## GaGeO3 (C2/c)
DFT-HSE06 results
calculated energy gap: 3.25 eV

## AgIn2PSe2 (I-4m2)
DD-RSH-CAM with spin-orbit coupling results
calculated energy gap: 1.04 eV

## orthorhombic Al2MgGeN4 (#31)
G0W0 with spin-orbit coupling results
calculated energy gap: 5.47 eV

## tetragonal GaBe2CuSe4 (#121)
DFT-HSE06 results
calculated energy gap: 2.78 eV

## CrVO4-type GaPO4 (Cmcm)
r2SCAN+U results
calculated energy gap: 4.11 eV
experiment: GaPO4 (P3121): band gap 7.1 eV

## Ta3O8 (Pmma)
DFT-HSE06 results
calculated energy gap: 0.00 eV

## γ-elemental boron
DFT-HSE06 results
calculated energy gap: 2.21 eV
experiment: band gap 2.1 eV (γ (orthorhombic))

## Tl2SnO3 (Pnma)
r2SCANh results
calculated energy gap: 1.96 eV

## hexagonal BeNaAs (#194)
DFT-HSE06 results
calculated energy gap: 1.98 eV

## monoclinic TiSe2O6 (#14)
DFT-r2SCAN results
calculated energy gap: 2.92 eV

## monoclinic Sc2GeTe4 (#12)
DFT-r2SCAN results
calculated energy gap: 1.07 eV

## triclinic Ti6RaO13 (#2)
r2SCANh results
calculated energy gap: 4.00 eV

## monoclinic silver orthovanadate (#15)
r2SCAN+rVV10 results
calculated energy gap: 1.08 eV

## rhombohedral TaInMg2O6 (#146)
r2SCAN+rVV10 results
calculated energy gap: 4.48 eV

## monoclinic Ga4CdSb4Se (#8)
DFT-HSE06 results
calculated energy gap: 0.77 eV

## trigonal Bi2BaO6 (#162)
r2SCANh results
calculated energy gap: 2.75 eV
experiment: optical gap 1.93 eV (diffuse reflectance)